Relaxed structures from a DFT study of Br on C's site in SiC (F-43m)

They can include metastable forms, forms that only their symmetry keeps from distorting, and reference structures, such as a clean host or a free molecule. Many lattices were held, and may come from another functional.

A supercell with the defect (1 Br, 31 C and 32 Si atoms, charge +1), relaxed in r2SCAN:
64
Lattice="0 8.7081 0 -8.7081 0 0 0 0 8.7081" pbc="T T T"
Br -7.619 1.089 1.089
C -3.265 1.089 1.09
C -5.411 3.296 1.102
C -1.118 3.296 1.077
C -7.619 5.443 1.09
C -3.265 5.443 1.09
C -5.411 7.589 1.077
C -1.118 7.589 1.102
Si -4.343 2.183 2.184
Si -6.525 4.365 2.184
Si -2.198 4.376 2.193
Si -4.332 6.51 2.194
Si -0.005 6.521 2.184
Si -2.187 8.703 2.184
Si -0.281 2.458 2.459
Si -6.249 8.427 2.459
C -5.411 1.102 3.297
C -1.118 1.076 3.297
C -7.606 3.296 3.297
C -3.271 3.268 3.269
C -5.44 5.436 3.269
C -1.09 5.449 3.269
C -7.632 7.589 3.297
C -3.258 7.617 3.269
Si -6.525 2.183 4.366
Si -2.198 2.193 4.376
Si -4.356 4.352 4.352
Si -0.015 4.376 4.376
Si -6.515 6.51 4.376
Si -2.174 6.534 4.352
Si -4.332 8.693 4.376
Si -0.005 8.703 4.366
C -7.619 1.089 5.444
C -3.265 1.089 5.444
C -5.44 3.268 5.437
C -7.619 5.443 5.444
C -3.265 5.443 5.444
C -1.09 7.617 5.437
C -1.09 3.268 5.45
C -5.439 7.618 5.45
Si -4.332 2.193 6.511
Si -0.005 2.183 6.522
Si -6.515 4.376 6.511
Si -2.174 4.352 6.535
Si -4.356 6.534 6.535
Si -0.015 6.51 6.511
Si -6.525 8.703 6.521
Si -2.198 8.693 6.511
C -5.411 1.076 7.59
C -1.118 1.101 7.59
C -7.632 3.296 7.59
C -3.258 3.268 7.618
C -5.44 5.449 7.618
C -1.09 5.436 7.618
C -7.606 7.589 7.59
C -3.271 7.617 7.618
Si -6.249 2.459 8.428
Si -0.28 8.427 8.428
Si -2.187 2.183 8.704
Si -4.332 4.376 8.694
Si -0.005 4.365 8.704
Si -6.525 6.521 8.704
Si -2.198 6.51 8.694
Si -4.343 8.703 8.704

A supercell with the defect (1 Br, 107 C and 108 Si atoms, charge +1), relaxed in r2SCAN:
216
Lattice="0 13.0622 0 -13.0622 0 0 0 0 13.0622" pbc="T T T"
Br -11.979 1.083 1.094
C -7.616 1.088 1.089
C -3.269 1.089 1.088
C -9.763 3.3 1.095
C -5.443 3.268 1.088
C -1.125 3.302 1.078
C -11.974 5.447 1.089
C -7.605 5.458 1.093
C -3.281 5.458 1.086
C -9.794 7.62 1.088
C -5.443 7.62 1.088
C -1.091 7.62 1.089
C -11.974 9.793 1.088
C -7.604 9.781 1.086
C -3.281 9.782 1.091
C -9.761 11.937 1.078
C -1.124 11.938 1.098
C -5.443 11.971 1.089
Si -8.685 2.181 2.182
Si -4.364 2.183 2.181
Si -10.882 4.378 2.182
Si -6.523 4.358 2.181
Si -2.216 4.393 2.192
Si -8.704 6.54 2.181
Si -4.363 6.541 2.181
Si -0.005 6.542 2.182
Si -10.88 8.699 2.181
Si -6.521 8.699 2.181
Si -2.181 8.701 2.18
Si -8.669 10.846 2.192
Si -4.361 10.882 2.18
Si -0.004 10.863 2.181
Si -6.521 13.057 2.182
Si -2.199 13.059 2.181
Si -0.285 2.465 2.462
Si -10.598 12.777 2.462
C -9.761 1.099 3.302
C -5.443 1.089 3.268
C -1.124 1.079 3.301
C -11.964 3.302 3.302
C -7.615 3.268 3.268
C -3.281 3.272 3.271
C -9.795 5.447 3.268
C -5.444 5.447 3.269
C -1.095 5.457 3.272
C -11.974 7.62 3.268
C -7.615 7.619 3.269
C -3.27 7.621 3.268
C -9.79 9.782 3.271
C -5.441 9.792 3.268
C -1.091 9.792 3.268
C -11.983 11.938 3.301
C -7.605 11.967 3.272
C -3.27 11.972 3.268
Si -10.88 2.182 4.378
Si -6.524 2.18 4.358
Si -2.216 2.193 4.393
Si -8.708 4.355 4.355
Si -4.365 4.362 4.361
Si -0.015 4.393 4.393
Si -10.882 6.539 4.358
Si -6.529 6.533 4.358
Si -2.185 6.543 4.361
Si -8.701 8.697 4.361
Si -4.356 8.707 4.357
Si -0.003 8.701 4.358
Si -10.869 10.847 4.393
Si -6.519 10.878 4.361
Si -2.178 10.885 4.355
Si -8.669 13.048 4.393
Si -4.361 13.059 4.358
Si -0.004 13.059 4.376
C -11.974 1.089 5.446
C -9.794 3.268 5.448
C -5.444 3.269 5.447
C -7.62 5.443 5.443
C -3.268 5.445 5.445
C -9.794 7.618 5.447
C -5.443 7.62 5.445
C -1.092 7.621 5.447
C -7.617 9.794 5.445
C -3.266 9.797 5.443
C -5.441 11.971 5.447
C -1.091 11.972 5.447
C -7.604 1.092 5.458
C -3.281 1.086 5.457
C -1.094 3.272 5.458
C -11.971 5.458 5.458
C -11.977 9.782 5.457
C -9.79 11.968 5.458
Si -8.704 2.181 6.538
Si -4.363 2.182 6.54
Si -0.004 2.183 6.541
Si -10.882 4.359 6.538
Si -6.53 4.358 6.532
Si -2.184 4.362 6.542
Si -8.704 6.533 6.532
Si -4.357 6.535 6.534
Si -0.004 6.541 6.54
Si -10.881 8.7 6.54
Si -6.528 8.706 6.534
Si -2.18 8.707 6.533
Si -8.701 10.878 6.542
Si -4.356 10.882 6.533
Si -0.003 10.882 6.538
Si -10.88 13.058 6.541
Si -6.521 13.059 6.54
Si -2.181 13.059 6.538
C -9.794 1.089 7.62
C -5.443 1.089 7.62
C -1.091 1.089 7.62
C -11.974 3.268 7.62
C -7.616 3.268 7.619
C -3.27 3.269 7.621
C -9.794 5.447 7.619
C -5.443 5.445 7.62
C -1.092 5.447 7.621
C -11.974 7.62 7.62
C -7.618 7.62 7.62
C -3.268 7.62 7.62
C -9.794 9.792 7.621
C -5.443 9.795 7.62
C -1.092 9.792 7.618
C -11.974 11.971 7.62
C -7.615 11.971 7.621
C -3.27 11.971 7.618
Si -10.881 2.182 8.698
Si -6.522 2.181 8.699
Si -2.181 2.18 8.701
Si -8.701 4.362 8.697
Si -4.356 4.358 8.706
Si -0.004 4.358 8.7
Si -10.881 6.541 8.699
Si -6.528 6.534 8.705
Si -2.181 6.533 8.706
Si -8.704 8.707 8.706
Si -4.357 8.706 8.705
Si -0.004 8.699 8.698
Si -10.882 10.881 8.701
Si -6.529 10.882 8.706
Si -2.185 10.878 8.696
Si -8.704 13.058 8.7
Si -4.363 13.059 8.698
Si -0.005 13.057 8.698
C -11.974 1.088 9.793
C -7.605 1.084 9.782
C -3.281 1.092 9.781
C -9.791 3.271 9.784
C -5.442 3.268 9.793
C -1.091 3.268 9.792
C -7.617 5.445 9.794
C -3.266 5.443 9.797
C -11.978 5.458 9.782
C -9.794 7.621 9.793
C -5.443 7.62 9.795
C -1.092 7.619 9.792
C -11.971 9.781 9.781
C -7.62 9.797 9.797
C -3.268 9.794 9.794
C -9.795 11.972 9.792
C -5.444 11.971 9.792
C -1.095 11.967 9.782
Si -8.668 2.191 10.845
Si -10.871 4.395 10.845
Si -0.015 10.846 10.846
Si -2.216 13.048 10.846
Si -4.361 2.181 10.881
Si -0.005 2.181 10.861
Si -6.52 4.362 10.877
Si -2.178 4.355 10.884
Si -8.701 6.543 10.877
Si -4.356 6.533 10.881
Si -0.004 6.54 10.881
Si -10.882 8.701 10.881
Si -6.53 8.707 10.881
Si -2.184 8.697 10.877
Si -8.708 10.885 10.884
Si -4.365 10.878 10.877
Si -10.882 13.058 10.861
Si -6.523 13.058 10.881
C -9.763 1.082 11.94
C -1.125 1.099 11.938
C -11.981 3.3 11.94
C -11.964 11.937 11.938
C -5.443 1.089 11.971
C -7.607 3.271 11.968
C -3.271 3.268 11.971
C -5.442 5.447 11.971
C -1.091 5.447 11.972
C -9.791 5.455 11.968
C -11.974 7.62 11.971
C -7.616 7.621 11.971
C -3.27 7.618 11.971
C -9.794 9.791 11.971
C -5.444 9.792 11.971
C -1.094 9.782 11.967
C -7.615 11.972 11.972
C -3.281 11.968 11.967
Si -10.62 2.443 12.797
Si -0.285 12.777 12.775
Si -8.668 4.395 13.048
Si -2.216 10.847 13.046
Si -6.521 2.182 13.058
Si -2.201 2.182 13.057
Si -4.361 4.359 13.059
Si -0.005 4.378 13.058
Si -10.881 6.541 13.058
Si -6.522 6.541 13.058
Si -2.181 6.539 13.059
Si -8.704 8.701 13.059
Si -4.363 8.7 13.058
Si -0.004 8.699 13.057
Si -10.88 10.862 13.057
Si -6.524 10.881 13.059
Si -8.685 13.058 13.058
Si -4.364 13.058 13.057

A supercell with the defect (1 Br, 31 C and 32 Si atoms, charge +1), relaxed in HSE06 with r2SCAN's correction to the forces for the k-mesh:
64
Lattice="0 8.6873 0 -8.6873 0 0 0 0 8.6873" pbc="T T T"
Br -7.604 1.085 1.088
C -3.26 1.086 1.087
C -5.401 3.288 1.1
C -1.118 3.288 1.075
C -7.603 5.429 1.087
C -3.26 5.429 1.087
C -5.4 7.57 1.075
C -1.118 7.57 1.099
Si -4.333 2.179 2.177
Si -6.51 4.356 2.177
Si -2.194 4.367 2.186
Si -4.322 6.495 2.186
Si -0.005 6.506 2.177
Si -2.182 8.683 2.177
Si -0.279 2.453 2.45
Si -6.236 8.41 2.45
C -5.401 1.098 3.29
C -1.118 1.074 3.29
C -7.591 3.288 3.29
C -3.264 3.26 3.261
C -5.429 5.424 3.261
C -1.09 5.435 3.261
C -7.615 7.57 3.29
C -3.254 7.599 3.261
Si -4.346 4.342 4.34
Si -2.169 6.52 4.34
Si -6.51 2.179 4.354
Si -2.194 2.188 4.365
Si -0.015 4.367 4.365
Si -6.5 6.495 4.365
Si -4.322 8.674 4.365
Si -0.005 8.683 4.354
C -7.603 1.086 5.431
C -3.26 1.086 5.431
C -5.429 3.26 5.426
C -1.09 3.26 5.436
C -7.603 5.429 5.431
C -3.259 5.429 5.431
C -5.429 7.599 5.436
C -1.09 7.599 5.426
Si -4.322 2.188 6.493
Si -0.006 2.179 6.504
Si -2.169 4.342 6.518
Si -6.5 4.367 6.493
Si -4.346 6.52 6.518
Si -0.015 6.495 6.493
Si -6.51 8.683 6.504
Si -2.194 8.674 6.493
C -5.401 1.073 7.572
C -1.118 1.098 7.572
C -7.616 3.288 7.572
C -3.254 3.259 7.601
C -5.429 5.435 7.601
C -1.09 5.424 7.601
C -7.591 7.57 7.572
C -3.264 7.599 7.601
Si -6.235 2.454 8.406
Si -0.279 8.41 8.407
Si -2.183 2.179 8.681
Si -4.322 4.367 8.672
Si -0.006 4.356 8.681
Si -6.51 6.506 8.681
Si -2.194 6.495 8.672
Si -4.333 8.683 8.681

A supercell with the defect (1 Br, 31 C and 32 Si atoms, charge +1), relaxed in PBEsol with r2SCAN's correction to the forces for the k-mesh:
64
Lattice="0 8.7165 0 -8.7165 0 0 0 0 8.7165" pbc="T T T"
Br -7.626 1.092 1.088
C -3.271 1.089 1.091
C -5.417 3.3 1.107
C -1.123 3.3 1.077
C -7.629 5.447 1.091
C -3.271 5.447 1.091
C -5.418 7.595 1.077
C -1.123 7.594 1.106
Si -4.347 2.186 2.184
Si -6.532 4.371 2.184
Si -2.201 4.381 2.193
Si -4.336 6.517 2.194
Si -0.006 6.527 2.184
Si -2.191 8.712 2.184
Si -0.281 2.461 2.46
Si -6.257 8.436 2.46
C -5.418 1.103 3.301
C -1.123 1.074 3.302
C -7.614 3.3 3.301
C -3.275 3.27 3.272
C -5.448 5.443 3.272
C -1.094 5.452 3.272
C -7.644 7.594 3.302
C -3.266 7.624 3.272
Si -6.532 2.186 4.369
Si -2.201 2.195 4.38
Si -4.36 4.357 4.355
Si -0.015 4.381 4.38
Si -6.522 6.517 4.38
Si -2.177 6.541 4.355
Si -4.336 8.703 4.38
Si -0.006 8.712 4.37
C -7.629 1.089 5.449
C -3.271 1.089 5.449
C -5.447 3.27 5.443
C -7.629 5.447 5.449
C -3.271 5.447 5.449
C -1.094 7.624 5.445
C -1.094 3.27 5.454
C -5.448 7.624 5.454
Si -4.336 2.196 6.515
Si -0.005 2.186 6.526
Si -6.522 4.381 6.515
Si -2.176 4.357 6.539
Si -4.36 6.542 6.539
Si -0.015 6.517 6.515
Si -6.532 8.712 6.526
Si -2.201 8.703 6.515
C -5.417 1.073 7.596
C -1.123 1.103 7.597
C -7.645 3.3 7.596
C -3.264 3.27 7.626
C -1.094 5.443 7.626
C -5.447 5.453 7.626
C -7.614 7.595 7.597
C -3.275 7.624 7.626
Si -6.248 2.469 8.427
Si -0.281 8.436 8.436
Si -2.19 2.186 8.711
Si -4.336 4.381 8.7
Si -0.005 4.371 8.71
Si -6.532 6.528 8.711
Si -2.201 6.517 8.701
Si -4.347 8.712 8.71
